[r2SCAN] cubic TiV2Mo in F-43m: calculated band gap Eg = 0.00 eV
[PET-OMAD-S (machine-learned potential)] monoclinic GaSi3C3N in Pm: modulus of rigidity (Hill average) = 156.9 GPa, isotropic Young's modulus in the Voigt–Reuss–Hill (VRH) scheme = 375.3 GPa, Poisson's ratio (Voigt–Reuss–Hill average) = 0.196, empirically predicted hardness HV = 23.69 GPa, longitudinal wave velocity of the polycrystalline aggregate = 10.16 km s⁻¹, vt (polycrystal) = 6.246 km s⁻¹
[r²SCAN+SOC] orthorhombic Ti6Ir5 in Cmmm, neutral Ir_i, 33-atom simulation cell, Ir-rich chemical potentials (remark: doubtful: it includes the strain energy of another functional's geometry): energy of formation = -1.63 eV
[mBEEF] Pt2Al in Pnma (remark: doubtful: it includes the strain energy of another functional's geometry): enthalpy of formation = -0.98 eV per atom [expt.: Pt2Al (Pmma): formation enthalpy = -264 kJ/mol (quoted from the de Boer 1988 and Pretorius 1991 compilations)]
[rMS-RPBEl] VWIr2 in P4/mmm, neutral H interstitial, 32-atom cell: average DOS within approximately ±0.4 eV of the Fermi level = 0.705 states/eV per atom
[r2SCAN] monoclinic AlV3O6 in Cm (remark: doubtful: the cell and its end members may not have kept one structure): E_mix (ref. Al2O3 and V2O3, both C2/m) = -98.98 meV/atom
[PBEsol] (0 1 0) monoclinic manganese gallium oxide surface in C2/m, 6.0-Å-thick slab (remark: not the ground state): surface energy = 0.91 J m⁻²
[LDA] (1 0 1) tetragonal Ir4CoAl5 surface in P4/mmm, 11.6-Å-thick slab: magnetic moment = 0.00 μB per atom
[r2SCAN] tetragonal MoFe2Pt3 in P4/mmm: average DOS within approximately ±0.4 eV of the Fermi level = 0.623 states/eV per atom, degree of spin polarisation around EF = -27.04 %, maximum local spin moment = 3.258 μ_B
[PET-MAD-S 1.6 (machine-learned potential)] SrCa4S5 in C2/m: modulus of rigidity (Hill average) = 38.63 GPa, isotropic Young's modulus in the Voigt–Reuss–Hill (VRH) scheme = 94.79 GPa, Poisson's ratio (Voigt–Reuss–Hill average) = 0.227, longitudinal wave velocity of the polycrystalline aggregate = 6.236 km s⁻¹, vt (polycrystal) = 3.706 km s⁻¹, Debye characteristic temperature from elastic data = 422.9 K
[r²SCAN+D3(BJ)-ATM] monoclinic ScCu2O4 in C2/c (remark: doubtful: the cells may differ in a second way, such as a distortion that only some of them made, so their differences needn't come from the stated change): average DOS within approximately ±0.4 eV of the Fermi level = 0.254 states/eV per atom
[r2SCAN] cubic MgAg2In in Fm-3m, Pt_Ag, substituted fraction x = 1/16: lattice parameter along the a axis = 6.674 angstrom, average distance from the dopant site to its 8 nearest neighbors = 2.809 angstrom, change in average atomic volume = -0.708 %
[PBEsol] hexagonal Zr5MnSb3 in P6_3/mcm: average DOS within approximately ±0.4 eV of the Fermi level = 0.781 states/eV per atom, degree of spin polarisation around EF = -0.64 %, maximum local spin moment = 1.676 μ_B
[PBE0] α-tin(II) sulfide, Pd_Sn, substituted fraction x = 1/16: calculated largest spacing between adjacent energy levels near the Fermi level = 1.440 eV, calculated highest occupied to lowest unoccupied eigenvalue gap = 1.440 eV [expt.: undoped SnS (orthorhombic, Pnma): band gap = 1.1 eV (approximate)]
[PBEsol] hexagonal Ti2Al in P6_3/mmc: cell volume per atom = 16.1 Å^3/atom
[HSE06] ThIrBi in F-43m: calculated band gap Eg = 0.00 eV